Calculated properties

Ga₂NP (R3m, #160) / BLYP / electronic DOS in a window of about ±0.2 eV centered on the Fermi energy 0.080 states/eV per atom
Pb3STe2 (I4/mmm), +1.2% uniaxial strain along [001] / PBE / total energy per atom referenced to zero strain 1.456 meV/atom / σ (uniaxial, tension positive) 1.140 GPa
WVSn₂S₈ (C2/m, #12), +1.5% [010] uniaxial strain / PBEsol / longest Sn bond length in the first coordination shell 2.647 Å / mean ε_trans -0.349 %
Ge₂As₂Te₅ (P-3m1, #164) / GLLB-SC / calculated bandgap 0.58 eV
α-trisilicon tetranitride (P31c, #159), -1% [1-100] uniaxial strain / r2SCAN / volume per atom 10.4 Å3/atom [experiment: unstrained Si3N4 (P31c): volume 10.49 Å³/atom (diffraction)]
Na₆SbBi (P-6m2, #187), +1% [1-100] uniaxial strain / LDA (remark: doubtful: the gap is so narrow that the bands may be crossed or inverted) / calculated lowest direct band-gap energy E_dir 0.110 eV
HfZr₂TiO₈ (Pm, #6), -1.5% (010) biaxial strain / MACE-MPA-0 (machine-learned potential) / total energy per atom referenced to zero strain 4.654 meV/atom / avg. in-plane stress (+ = tension) -4.315 GPa
InBP₂ (R3m, #160), +3% (10-10) biaxial strain / PBE / lattice strain perpendicular to the (10-10) planes -2.059 %